Crystal	Symmetry	Case	Method	Remark	Result	lab value
BaCu2S3	Cmcm	-	PET-OMat-S (machine-learned potential)	-	shear modulus (VRH average) 11.26 GPa; aggregate Young's modulus Y (VRH) 31.08 GPa; Poisson's ratio (Voigt–Reuss–Hill average) 0.380; vL (polycrystal) 3.491 km s⁻¹; vt (polycrystal) 1.538 km s⁻¹; elastic Debye temperature θD 187.5 K	-
Co2Pd2GeSi3	Pm	-	PET-OMat-S (machine-learned potential)	-	shear modulus (VRH average) 72.15 GPa; aggregate Young's modulus Y (VRH) 188.1 GPa; Poisson's ratio (Voigt–Reuss–Hill average) 0.303; vL (polycrystal) 5.877 km s⁻¹; vt (polycrystal) 3.123 km s⁻¹; elastic Debye temperature θD 434.4 K	-
purple plague (AuAl2)	-	-	SevenNet-0 (machine-learned potential)	-	shear modulus (VRH average) 18.05 GPa; aggregate Young's modulus Y (VRH) 51.26 GPa; c11 125.7 GPa; c12 97.67 GPa; c44 21.37 GPa; Poisson's ratio (Voigt–Reuss–Hill average) 0.420	-
Li2CdTa2O7	I4/mmm	-	MACE-MPA-0 (machine-learned potential)	-	shear modulus (VRH average) 65.75 GPa; aggregate Young's modulus Y (VRH) 166.4 GPa; c11 317.2 GPa; c12 84.07 GPa; c13 68.23 GPa; c33 116.6 GPa	-
TiSiN2O	Cm	-	MACE-MPA-0 (machine-learned potential)	-	shear modulus (VRH average) 56.47 GPa; aggregate Young's modulus Y (VRH) 142.0 GPa; Poisson's ratio (Voigt–Reuss–Hill average) 0.257; vL (polycrystal) 7.563 km s⁻¹; vt (polycrystal) 4.325 km s⁻¹; elastic Debye temperature θD 605.5 K	-
AlBi2FeO6	R3	-	PET-OMat-S (machine-learned potential)	-	shear modulus (VRH average) 55.78 GPa; aggregate Young's modulus Y (VRH) 144.2 GPa; c11 244.0 GPa; c12 115.8 GPa; c13 46.12 GPa; c33 174.5 GPa	-
AgSbO3	Fd-3m	-	PET-MAD-S 1.6+D3(BJ) (machine-learned potential)	-	shear modulus (VRH average) 69.98 GPa; aggregate Young's modulus Y (VRH) 180.4 GPa; c11 222.7 GPa; c12 102.7 GPa; c44 77.54 GPa; Poisson's ratio (Voigt–Reuss–Hill average) 0.289	-
germanium	-	-	PBE	-	shear modulus (VRH average) 44.20 GPa; aggregate Young's modulus Y (VRH) 106.5 GPa; c11 104.5 GPa; c12 37.84 GPa; c44 53.39 GPa; Poisson's ratio (Voigt–Reuss–Hill average) 0.204	shear modulus = 52 GPa (300 K), Young's modulus = 130.3 GPa (cubic, 298 K), C11 = 128.9 GPa (single crystal, 298 K), C12 = 48.3 GPa (diamond, 300 K), C44 = 68 GPa (single crystal, 298 K, adiabatic), Poisson's ratio = 0.207 (isotropic average of measured elastic constants)
LiZnSbS4	I-4	at p = 0.5 GPa	PBE	-	shear modulus (VRH average) 13.08 GPa; aggregate Young's modulus Y (VRH) 33.46 GPa; c11 36.35 GPa; c12 12.86 GPa; c13 23.78 GPa	-
CdHg3SeTe3	Pmm2	-	Stillinger-Weber (force field)	-	shear modulus (VRH average) 16.98 GPa; aggregate Young's modulus Y (VRH) 45.20 GPa; Poisson's ratio (Voigt–Reuss–Hill average) 0.331; vL (polycrystal) 2.979 km s⁻¹; vt (polycrystal) 1.497 km s⁻¹; elastic Debye temperature θD 157.1 K	-
Ta3V3GaGe	R3	-	PET-MAD-S 1.6 (machine-learned potential)	-	shear modulus (VRH average) 68.54 GPa; aggregate Young's modulus Y (VRH) 180.5 GPa; c11 251.6 GPa; c12 120.6 GPa; c13 120.0 GPa; c33 254.4 GPa	-
Ba2PbGeO6	P4/mmm	-	MACE-MPA-0 (machine-learned potential)	-	shear modulus (VRH average) 69.64 GPa; aggregate Young's modulus Y (VRH) 174.7 GPa; c11 227.1 GPa; c12 64.48 GPa; c13 72.15 GPa; c33 197.3 GPa	-
ScYAl2O6	R3	-	MACE-MPA-0 (machine-learned potential)	-	shear modulus (VRH average) 95.99 GPa; aggregate Young's modulus Y (VRH) 239.9 GPa; c11 352.1 GPa; c12 150.1 GPa; c13 78.37 GPa; c33 202.0 GPa	-
KVO2	P4/mmm	-	MACE-MPA-0 (machine-learned potential)	-	shear modulus (VRH average) 70.97 GPa; aggregate Young's modulus Y (VRH) 175.9 GPa; c11 171.5 GPa; c12 75.50 GPa; c13 49.51 GPa; c33 352.0 GPa	-
WPBi	Pmn21	-	PET-OMAD-S (machine-learned potential)	-	shear modulus (VRH average) 50.74 GPa; aggregate Young's modulus Y (VRH) 132.8 GPa	-
TlBiCr2O6	Pmm2	-	PET-OMat-S (machine-learned potential)	-	shear modulus (VRH average) 35.68 GPa; aggregate Young's modulus Y (VRH) 90.29 GPa; Poisson's ratio (Voigt–Reuss–Hill average) 0.265; vL (polycrystal) 3.859 km s⁻¹; vt (polycrystal) 2.182 km s⁻¹; elastic Debye temperature θD 302.8 K	-
GdB3C3	R3m	-	PET-OMat-S (machine-learned potential)	-	shear modulus (VRH average) 23.64 GPa; aggregate Young's modulus Y (VRH) 67.19 GPa; c11 249.4 GPa; c12 174.5 GPa; c13 153.0 GPa; c33 127.2 GPa	-
Sn3PbSeS3	Imma	-	SevenNet-l3i5 (machine-learned potential)	-	shear modulus (VRH average) 22.43 GPa; aggregate Young's modulus Y (VRH) 58.96 GPa; ω_max(Γ) of the simulation cell 216.9 cm-1; total energy with respect to the P4/mmm-ordered phase -2.661 meV/atom; Poisson's ratio (Voigt–Reuss–Hill average) 0.314; vL (polycrystal) 3.760 km s⁻¹	-
wurtzite mercury telluride	P63mc	at the lattice parameters of CdTe	LDA	doubtful	shear modulus (VRH average) 13.29 GPa; aggregate Young's modulus Y (VRH) 36.64 GPa; c11 68.53 GPa; c12 45.94 GPa; c13 35.05 GPa; c33 84.19 GPa	unstrained HgTe (F-43m): shear modulus = 14.7 GPa, Young's modulus = 39.4 GPa (290 K, Hill average from single-crystal stiffnesses)
Na2CuGe2O6	P21/c	-	SevenNet-0 (machine-learned potential)	-	shear modulus (VRH average) 17.34 GPa; aggregate Young's modulus Y (VRH) 44.85 GPa; Poisson's ratio (Voigt–Reuss–Hill average) 0.293; vL (polycrystal) 4.078 km s⁻¹; vt (polycrystal) 2.206 km s⁻¹; elastic Debye temperature θD 298.1 K	-
TiW3CN3	P3m1	-	PET-OMat-S (machine-learned potential)	-	shear modulus (VRH average) 187.5 GPa; aggregate Young's modulus Y (VRH) 472.3 GPa; c11 579.2 GPa; c12 224.3 GPa; c13 167.9 GPa; c33 667.2 GPa	-
MnCoSb2As2	Pm	-	MACE-MPA-0 (machine-learned potential)	-	shear modulus (VRH average) 51.40 GPa; aggregate Young's modulus Y (VRH) 121.9 GPa	-
Cs3K2Cl5	P4/mmm	-	PET-MAD-S 1.6 (machine-learned potential)	-	shear modulus (VRH average) 8.59 GPa; aggregate Young's modulus Y (VRH) 22.42 GPa; c11 43.51 GPa; c12 6.95 GPa; c13 6.85 GPa; c33 44.70 GPa	-
MgCoO2	Pmc21	-	rigid-ion Morse (force field)	not the ground state	shear modulus (VRH average) 31.41 GPa; aggregate Young's modulus Y (VRH) 86.51 GPa	-
GeSnO2	P4mm	-	rev-vdW-DF2	-	shear modulus (VRH average) 23.53 GPa; aggregate Young's modulus Y (VRH) 59.84 GPa; c11 101.4 GPa; c12 97.05 GPa; c13 12.08 GPa	-
SiGe	R3	-	optB88-vdW	doubtful	shear modulus (VRH average) 53.44 GPa; aggregate Young's modulus Y (VRH) 125.5 GPa; c11 144.4 GPa; c12 31.19 GPa; c13 27.63 GPa; c33 118.9 GPa	-
CsKPtF6	F-43m	-	PET-OMAD-S+D3(BJ) (machine-learned potential)	-	shear modulus (VRH average) 8.04 GPa; aggregate Young's modulus Y (VRH) 21.23 GPa; c11 29.75 GPa; c12 14.64 GPa; c44 8.38 GPa	-
MgZnAsI	P3m1	-	LDA	-	shear modulus (VRH average) 5.58 GPa; aggregate Young's modulus Y (VRH) 15.80 GPa; c11 61.93 GPa; c12 48.50 GPa; c13 14.95 GPa	-
AgZn	R-3m	-	MACE-MPA-0 (machine-learned potential)	-	shear modulus (VRH average) 24.33 GPa; aggregate Young's modulus Y (VRH) 66.09 GPa; energy relative to the CsCl-type phase 8.50 meV/atom; Poisson's ratio (Voigt–Reuss–Hill average) 0.358; vL (polycrystal) 3.545 km s⁻¹; vt (polycrystal) 1.667 km s⁻¹	-
Sn2Pt2S7Se	Cm	-	PET-OMAD-S (machine-learned potential)	-	shear modulus (VRH average) 25.59 GPa; aggregate Young's modulus Y (VRH) 63.67 GPa	-
ZnSiSe3	R3c	at the lattice parameters of ZnSiS3	MACE-MPA-0 (machine-learned potential)	-	shear modulus (VRH average) 23.95 GPa; aggregate Young's modulus Y (VRH) 68.37 GPa; c11 200.4 GPa; c12 141.7 GPa; c13 129.2 GPa; c33 212.8 GPa	-
NaCl-type tin monosulfide	-	-	PBE	-	shear modulus (VRH average) 32.73 GPa; aggregate Young's modulus Y (VRH) 81.63 GPa; c11 132.0 GPa; c12 14.65 GPa; c44 21.67 GPa; Poisson's ratio (Voigt–Reuss–Hill average) 0.247	SnS (Pnma): shear modulus = 14.5 GPa (ultrasonic pulse echo), Young's modulus = 39.6 GPa (ultrasonic pulse echo), Poisson's ratio = 0.251 (polycrystal, 97% dense, ultrasonic longitudinal and transverse speeds)